DD-r²SCANH with spin-orbit coupling predicts that PbMg3Ti4O12 in R-3 has an Eg^dir − Eg (DD-r2SCANH) of 0.69 eV. r²SCAN gives NiBe3 in Fm-3m a formation energy per atom of -0.26 eV/atom. r²SCAN+rVV10 predicts that LiAg2P3S9 in C2/m has a mass per unit volume of 3.21 g cm⁻³, an energy above the convex hull of competing phases of 6 meV atom⁻¹ and a cohesive energy per atom of 3.47 eV/atom. r²SCAN predicts that C54 titanium digermanide in Fddd has a mean atomic volume of 15.8 Å³ per atom. In the lab, it shows a volume of 15.97 Å³/atom (diffraction). HSE gives Na2NiGa6Al20O41 in C2/m (remark: the magnetic order is undecided) a total magnetic moment per atom of 0.03 μB/atom. HSE predicts that cadmium chloride in P42/mnm has a theoretical Eg of 3.95 eV. In experiments on CdCl2 (R-3m), the band gap is 6.4 eV (single crystal, near-normal-incidence reflectance). r²SCAN predicts that the (110) surface of Ta2VO6 in P42/mnm has an E_surf of 1.15 J m⁻². r²SCAN gives the (0001) surface plane of AlSi2C2N in P3m1 (remark: may be polar) an E_surf of 3.79 J m⁻². r²SCAN predicts that Pt4SiAs5Se2 in P21 has a mean atomic volume of 18.3 Å³ per atom. r²SCAN gives monazite-type neodymium vanadate a formation energy per atom of -3.24 eV/atom. r²SCAN+U+rVV10 gives the (0 1 0) surface plane of vanadium(IV) oxide sulfate in Cc an E_surf of 0.74 J m⁻². r²SCAN+rVV10 predicts that Pm2Cd3F12 in P-3 has a G of 45 GPa and an elastic modulus (E) of 119 GPa. RPBE gives the (0001) surface of Ir5Sn4Po2 in P-3m1 (slab: large) a DFT-RPBE adsorption energy E_ads of H of 0.22 eV, a DFT-RPBE adsorption energy E_ads of O of 2.60 eV and a DFT-RPBE ΔΔE_ads(H − O) of -2.38 eV. r²SCAN+rVV10 gives ZrNiGe in Pnma a total magnetic moment per atom of 0.00 μB/atom. r²SCAN+rVV10 gives GaCr3Te8 in P-3m1 a maximum magnetic moment on an individual atom of 3.12 Bohr magnetons, a Js of 0.00 T, an abs((N_↑ − N_↓)/(N_↑ + N_↓)) at EF of 0.00 % and an E(lowest non-FM order) − E(FM) of -29 meV per magnetic atom. r²SCAN+rVV10 gives KSc21Te32 in P2/m a formation energy per atom of -1.40 eV/atom. r²SCAN gives D022 HfAl3 in I4/mmm a formation energy per atom of -0.42 eV/atom. HSE gives LiAg24Ca7F48 in Cmm2 a theoretical Eg of 0.43 eV. GGA-PBEsol predicts that La2TeO6 in P212121 has a mean atomic volume of 14.9 Å³ per atom. HSE predicts that LiCuZnSiS4 in Pc has a theoretical lowest direct bandgap of 3.67 eV. r²SCAN predicts that AgZnF4 in P21/c has a G of 23 GPa and an elastic modulus (E) of 61 GPa. r²SCAN gives the (0 0 1) surface plane of MnFe4Co2Al in Pmma (slab: large) an energy of hydrogen adsorption with the regularized-restored SCAN (r²SCAN) functional of 0.00 eV, an energy of nitrogen adsorption with the regularized-restored SCAN (r²SCAN) functional of -1.08 eV and a r²SCAN adsorption energy difference ΔE_H* − ΔE_N* of 1.08 eV. r²SCAN gives the (10-10) surface plane of HfTi2N3 in P63/mmc an energy of hydrogen adsorption with the regularized-restored SCAN (r²SCAN) functional of -0.99 eV. r²SCAN gives the (0 1 0) surface plane of zirconium monoarsenide in Cmcm a WF of 3.92 eV. r²SCAN+rVV10 predicts that a neutral vacant Sb site (Vac_Sb) in Sb8O11 in Cm (Sb-rich) has a formation energy of 1.28 eV. r²SCAN predicts that Sc6InGa in Fm-3m has a compression modulus of 67 GPa. a fit to the RPA's screening (on r²SCAN's bands) predicts that BaBAsO5 in P3221 has an inverse range of the dielectric screening of 1.39 Å⁻¹. r²SCAN gives the (2 1 0) surface plane of LiRh4InGa4 in P4/m a r²SCAN adsorption energy E_ads of molecularly adsorbed H2 of -0.12 eV. r²SCAN predicts that Sr2Ni2GeP in Cmc21 has a mass per unit volume of 5.06 g cm⁻³, an energy above the convex hull of competing phases of 7 meV atom⁻¹, a cohesive energy per atom of 4.13 eV/atom and an electronic density of states at the Fermi level N(EF) of 0.41 per eV per atom. r²SCAN predicts that Pt6CuSi in Fm-3m has a mean atomic volume of 14.5 Å³ per atom. r²SCAN+U predicts that PbTi2O6 in C2/m has a total magnetic moment per atom of 0.00 μB/atom. HSE predicts that InGa3Sb4 in Pmn21 has a theoretical lowest direct bandgap of 0.66 eV and a theoretical band gap with SOC of 0.41 eV. Experimentally, Ga0.75In0.25Sb (alloy, F-43m) has a band gap of 0.5 eV (polycrystal, 300 K, electrical and optical).